Q: What does HSE12s give for α-SnO [P4/nmm]?
A: The theoretical band gap is 0.16 eV.
In the lab, it shows a band gap of 0.7 eV.

Q: What does HLE16 give for Cs<sub>2</sub>Al<sub>2</sub>BiAsH<sub>2</sub> [P3m1] (m/n superlattice, m = 1, n = 1)?
A: The theoretical band gap is 0.17 eV.

Q: What does DFT-r2SCAN give for AgAuIn<sub>2</sub> [P2<sub>1</sub>/c] (m/n superlattice, m = 2, n = 2)?
A: The theoretical band gap is 0.00 eV.

Q: What does rev-vdW-DF2 give for GeAsSe [C2/m] (remark: doubtful: the gap is so narrow that the bands may be crossed or inverted)?
A: The theoretical band gap is 0.14 eV.

Q: What does DFT (LDA) give for rock-salt SnTe [Fm-3m]?
A: The theoretical band gap is 0.00 eV.
As measured, SnTe (Fm-3m) has a band gap of 0.18 eV.

Q: What does DFT (LDA) give for Co<sub>4</sub>Ni<sub>4</sub>N [I4/mmm] (m/n superlattice, m = 1, n = 1)?
A: The theoretical band gap is 0.00 eV.

Task: estimate the HISS result for Ta<sub>5</sub>V<sub>5</sub>Ru<sub>2</sub> [Pmmm] (m/n superlattice, m = 1, n = 1).
Answer: theoretical band gap 0.00 eV

Q: What does DFT-HSE06 give for AlB2-type NbB<sub>2</sub>?
A: The theoretical band gap is 0.00 eV.
As measured, it has a band gap of 0 eV (a metal, no gap).